Simulation summary

Task: estimate the PBEsol result for In3Al4As4Bi3 (R3m, rhombohedral) (P = 2 GPa).
Answer: atomic volume 27.9 Å3/atom

Q: What does MACE-MPA-0 (machine-learned potential) give for cadmium magnesium sulfide (Cd2Mg5S7) (R3m, rhombohedral)?
A: The atomic volume is 24.1 Å3/atom.

Task: estimate the TM result for wolframite-type magnesium tungstate (P2/c, monoclinic) (uniaxial strain ε = -1.5% along [010]).
Answer: atomic volume 10.9 Å3/atom
As measured, unstrained MgWO4 (P2/c) has a volume of 10.98 Å³/atom (diffraction).

Q: What does HSE06 give for A15-type V3Ge (uniaxial strain ε = +0.5% along [110]) (remark: doubtful: the cells may differ in a second way, such as a distortion that only some of them made, so their differences needn't come from the stated change)?
A: The atomic volume is 13.1 Å3/atom.
When unstrained V3Ge (Pm-3n) is measured, the volume is 13.61 Å³/atom (diffraction).

Task: estimate the MACE-MPA-0 (machine-learned potential) result for Ta4Os2NiPdSn4 (I-4, tetragonal).
Answer: atomic volume 19.3 Å3/atom

Task: estimate the PBEsol result for titanium niobium nitride (TiNb4N5) (C2/m, monoclinic) (P = 3 GPa).
Answer: atomic volume 10.2 Å3/atom

Q: What does PBEsol give for Sn3Zn2SeTe4 (R3m)?
A: The atomic volume is 26.5 Å3/atom.

Task: estimate the PBEsol result for Y4STe5 (C2/m).
Answer: atomic volume 31.1 Å3/atom